powellite (calcium molybdate) was studied in BEEF-vdW (remark: without LO-TO splitting), where its maximum zone-center phonon frequency (no LO-TO splitting) equals 854 cm⁻¹. Measurements on it find a highest zone-centre phonon of 877 cm⁻¹ (Raman spectroscopy). kagome metal CsTi<sub>3</sub>Bi<sub>5</sub> was studied in AM05, Reuss's bound, as under hydrostatic pressure, where its bulk modulus B<sub>0</sub> equals 14 GPa. Within BEEF-vdW, ZrGeO<sub>4</sub> (zirconium germanate) (space group I4<sub>1</sub>/a) is found to have a V/N of 11 Å^3/atom. Experimentally, it has a volume of 10.41 Å³/atom (diffraction). Within r²SCANh, lacunar spinel GaV<sub>4</sub>Se<sub>8</sub> (space group F-43m) is found to have a magnetization M of 0.5 μB per atom. Experiment gives GaV4Se8 (rhombohedral distorted lacunar spinel, R3m) a saturation moment per atom of 0.06538 μB (1.8 K, SQUID magnetometry). NaCl-type calcium selenide was studied in SCAN, where its a-axis lattice constant equals 5.922 Å. When it is measured, a = 5.924 Å (rock salt). Within SCAN, lacunar spinel GaV<sub>4</sub>S<sub>8</sub> (space group F-43m) is found to have a calculated band gap of 0.0 eV. Measurements on it find a band gap of 0.26 eV (cubic lacunar spinel, single crystal, 300 K, infrared reflectivity). tetragonal thallium indium ditelluride was studied in PBEsol, where its calculated E<sub>g</sub> (direct) equals 0.39 eV. Li<sub>2</sub>Pd<sub>3</sub>B (space group P4<sub>3</sub>32) was studied in LAK, where its E<sub>form</sub> equals -0.4 eV/atom.